{"formula": "CoZnO2", "sg": "Cm", "xc": "rigid-ion Morse (force field)", "volume [Å³/atom]": 11.8}
{"formula": "IrNi2AgAl4", "sg": "P4/mmm, no. 123", "xc": "PET-OMat-S (machine-learned potential)", "volume [Å³/atom]": 13.6}
{"formula": "PtCu3As2", "sg": "P-4m2, no. 115", "xc": "DFT-LDA", "volume [Å³/atom]": 14.2}
{"formula": "SnSi3CGe3", "sg": "Cm, no. 8", "xc": "PET-MAD-S 1.6 (machine-learned potential)", "volume [Å³/atom]": 19.6}
{"formula": "Na2In2GeS6", "sg": "Cc, no. 9", "case": "+2.25% uniaxial strain along [100]", "expt.": "unstrained Na2In2GeS6 (Cc): volume 25.07 Å³/atom (293 K, diffraction)", "xc": "PET-OMAD-S (machine-learned potential)", "volume [Å³/atom]": 25.3}
{"formula": "CsBrF", "sg": "I4/mmm, no. 139", "case": "+0.75% biaxial strain in the (001) plane", "xc": "PET-OMAD-S (machine-learned potential)", "volume [Å³/atom]": 30.2}
{"formula": "MgZnO2", "sg": "P3m1, no. 156", "case": "P3m1 order with 33% unlike pairs", "xc": "rigid-ion Morse (force field)", "volume [Å³/atom]": 11.9}
{"formula": "SnReSe2Te2", "sg": "Pm, no. 6", "case": "at 1.5 GPa", "xc": "rev-vdW-DF2", "volume [Å³/atom]": 24.7}
{"formula": "Cd3STe2", "sg": "Cm", "case": "-2.4% biaxial strain in the (001) plane", "xc": "r2SCAN meta-GGA", "volume [Å³/atom]": 30.9}
{"formula": "HfTiTaN3", "sg": "P-3m1, no. 164", "case": "-0.75% biaxial strain in the (0001) plane", "xc": "DFT-LDA", "volume [Å³/atom]": 10.1}
{"formula": "LiAlPb2O6", "sg": "P4/mmm, no. 123", "xc": "r2SCAN meta-GGA", "volume [Å³/atom]": 14.2}
{"formula": "LaAg2", "sg": "Imma", "case": "+1% biaxial strain in the (010) plane", "xc": "r2SCAN meta-GGA", "volume [Å³/atom]": 24.5}
{"formula": "Li4BaMgSi2", "sg": "Pmm2, no. 25", "case": "-2.4% biaxial strain in the (100) plane", "xc": "DFT-LDA", "volume [Å³/atom]": 19.2}
{"formula": "rhombohedral Sb", "sg": "R-3m, no. 166", "expt.": "volume 29.99 Å³/atom (78 K, diffraction)", "xc": "PET-MAD-S 1.6 (machine-learned potential)", "volume [Å³/atom]": 31.7}
{"formula": "BaSrTi2O6", "sg": "P4/mmm, no. 123", "case": "+2.4% uniaxial strain along [100]", "xc": "DFT (PBEsol)", "volume [Å³/atom]": 12.3}
{"formula": "SnO", "sg": "Pmn21", "case": "-1% biaxial strain in the (010) plane", "expt.": "unstrained SnO (P4/nmm): volume 17.46 Å³/atom (diffraction)", "xc": "r2SCAN+rVV10", "volume [Å³/atom]": 18.7}